{"formula": "NaMgSb", "sg": "P4/nmm, no. 129", "experimental value": "a = 4.653, c = 7.64 Å (diffraction)", "xc": "r2SCAN meta-GGA", "a-axis length [angstrom]": 4.644, "cell parameter along the c axis [angstrom]": 7.622, "density [g/cm^3]": 3.415, "mean nearest-neighbor separation [angstrom]": 2.987}
{"formula": "Ba₂LaRuO₆", "sg": "P-1, no. 2", "case": "(100)-plane biaxial strain: +1%", "experimental value": "unstrained Ba2LaRuO6 (P-1): ordered moment = 1.96 μB (powder, for Ru, neutron diffraction)", "xc": "rev-vdW-DF2", "remark": "not the ground state", "largest local spin magnetic moment μ_spin [μB]": 1.946}
{"formula": "ZrSn₂CuN", "sg": "P4/mmm, no. 123", "xc": "mBEEF", "V/N [Å3/atom]": 18.5}
{"formula": "Mg₃RhCu₂", "sg": "P4/mmm, no. 123", "xc": "PET-OMAD-S (machine-learned potential)", "V/N [Å3/atom]": 14.9}
{"formula": "YAgTe₂", "sg": "Pmm2, no. 25", "xc": "SevenNet-l3i5 (machine-learned potential)", "V/N [Å3/atom]": 29.0}
{"formula": "CaIrNiP₂", "sg": "I-4m2, no. 119", "xc": "DFT (PBEsol)", "formation energy per atom [eV atom⁻¹]": -0.85}
{"formula": "HfNi₂Cu", "sg": "P4/mmm, no. 123", "xc": "DFT-LDA", "electronic DOS in a window of about ±0.2 eV centered on the Fermi energy [states/eV per atom]": 0.321, "mean magnitude of the group velocity on the Fermi surface [10⁵ m/s]": 5.372}
{"formula": "B4AlSb3As2", "sg": "Imm2", "case": "+0.75% uniaxial strain along [001]", "xc": "DFT (PBEsol)", "V/N [Å3/atom]": 17.7}
{"formula": "TiTaRuAl₅", "sg": "P4/mmm, no. 123", "xc": "SevenNet-l3i5 (machine-learned potential)", "lowest zone-centre optic mode frequency (negative when imaginary) [cm^-1]": -115.0}
{"formula": "cubic perovskite BaMoO₃", "case": "-2% [111] uniaxial strain", "xc": "r2SCAN meta-GGA", "electronic DOS in a window of about ±0.2 eV centered on the Fermi energy [states/eV per atom]": 0.377, "E_strained − E_unstrained [meV per atom]": 4.065, "σ (uniaxial, tension positive) [GPa]": -4.976}
{"formula": "ordered Ba₀.₂Sr₀.₄Ca₀.₄O", "sg": "C2/m, no. 12", "xc": "r2SCAN meta-GGA", "a-axis length [angstrom]": 12.06, "lattice parameter b [angstrom]": 3.574, "cell parameter along the c axis [angstrom]": 8.840, "density [g/cm^3]": 4.728, "mean nearest-neighbor separation [angstrom]": 2.459, "interaxial angle β in the conventional cell [°]": 119.4}
{"formula": "beta-InSe", "sg": "P63/mmc", "xc": "HSE06+D3", "V/N [Å3/atom]": 30.3}